Computed values

Calculations on orthorhombic WZrTi2N2 (space group Amm2) with PBEsol yield an E_form of -1.14 eV atom⁻¹.
Calculations on cubic ScAu2Mg (space group Fm-3m) with MS2 (remark: doubtful: it includes the strain energy of another functional's geometry) yield an E_form of -0.77 eV atom⁻¹.
Calculations on TiSiO4 (space group F-43m) with LDA yield an E_form of -3.10 eV atom⁻¹.
When TiS2 (P-3m1) is measured, the formation enthalpy is -407 kJ/mol (powder, thermochemical tables of Kubaschewski et al.). With LDA, we obtain for TiS2 (space group Pbcn) (remark: doubtful: it includes the strain energy of another functional's geometry) an E_form of -1.42 eV atom⁻¹.
With LDA, we obtain for half-Heusler NbCoSn an E_form of -0.41 eV atom⁻¹.
Calculations on InGaP2 (space group P3m1) with PET-OMAD-S (machine-learned potential) yield an E_form of -0.27 eV atom⁻¹.
With LDA, we obtain for SrCaZnN2 (space group Cmcm) an E_form of -0.87 eV atom⁻¹.
With PBE, we obtain for tetragonal NiRuCu2 (space group I4/mmm) an E_form of 0.27 eV atom⁻¹.